According to PET-MAD-S 1.6 (machine-learned potential), Ti3Ta2CN4 [#8] has a Voigt–Reuss–Hill shear modulus of 162.7 GPa and an aggregate Young's modulus Y (VRH) of 401.1 GPa.
According to PET-OMat-S (machine-learned potential), Ag3SiP7 [#11] has a Voigt–Reuss–Hill shear modulus of 33.66 GPa, an aggregate Young's modulus Y (VRH) of 86.84 GPa, a VRH Poisson's ratio of 0.290, a polycrystalline P-wave velocity of 5.034 km s⁻¹, a polycrystalline shear wave velocity of 2.738 km s⁻¹ and an elastic-constant Debye temperature T_D of 340.1 K.
At the MACE-MPA-0 (machine-learned potential) level, CdCa5O6 [#8] shows a Voigt–Reuss–Hill shear modulus of 29.33 GPa, an aggregate Young's modulus Y (VRH) of 78.38 GPa, a VRH Poisson's ratio of 0.336, a polycrystalline P-wave velocity of 5.910 km s⁻¹, a polycrystalline shear wave velocity of 2.935 km s⁻¹ and an elastic-constant Debye temperature T_D of 384.3 K.
In the lab, SiO2 (P42/mnm) shows a shear modulus of 220.3 GPa (stishovite), a Young's modulus of 536.2 GPa (single crystal, Hill average of measured single-crystal constants), a C11 of 455 GPa (single crystal, Brillouin scattering), a C12 of 211 GPa (stishovite (rutile structure), 298 K) and a C13 of 203 GPa (stishovite (rutile structure), 298 K). According to GGA-PBEsol, stishovite (SiO2) [P42/mnm] has a Voigt–Reuss–Hill shear modulus of 211.5 GPa, an aggregate Young's modulus Y (VRH) of 511.9 GPa, an elastic constant C11 of 424.6 GPa, an elastic constant C12 of 200.5 GPa and an elastic constant C13 of 184.8 GPa.
At the PET-OMat-S (machine-learned potential) level, MnCoFe2 [#123] shows a Voigt–Reuss–Hill shear modulus of 91.91 GPa, an aggregate Young's modulus Y (VRH) of 207.7 GPa, an elastic constant C11 of 163.2 GPa, an elastic constant C12 of 65.16 GPa, an elastic constant C13 of 63.62 GPa and an elastic constant C33 of 133.7 GPa.
In experiments on Al (Fm-3m), the shear modulus is 26.5 GPa (isotropic-solid value) and the Young's modulus is 70 GPa (bulk). According to EAM (force field), dhcp aluminium has a Voigt–Reuss–Hill shear modulus of 25.15 GPa, an aggregate Young's modulus Y (VRH) of 67.58 GPa and an energy relative to fcc of 16.14 meV atom⁻¹.
According to SevenNet-0 (machine-learned potential), KCuMnN2 [P-4m2] has a Voigt–Reuss–Hill shear modulus of 17.15 GPa, an aggregate Young's modulus Y (VRH) of 47.29 GPa, an elastic constant C11 of 142.1 GPa, an elastic constant C12 of 52.72 GPa, an elastic constant C13 of 30.17 GPa and an elastic constant C33 of 93.52 GPa.
According to PET-OMat-S (machine-learned potential), TiHf2CN2 [#44] has a Voigt–Reuss–Hill shear modulus of 157.0 GPa, an aggregate Young's modulus Y (VRH) of 388.2 GPa, a VRH Poisson's ratio of 0.236, a polycrystalline P-wave velocity of 6.469 km s⁻¹, a polycrystalline shear wave velocity of 3.802 km s⁻¹ and an elastic-constant Debye temperature T_D of 558.5 K.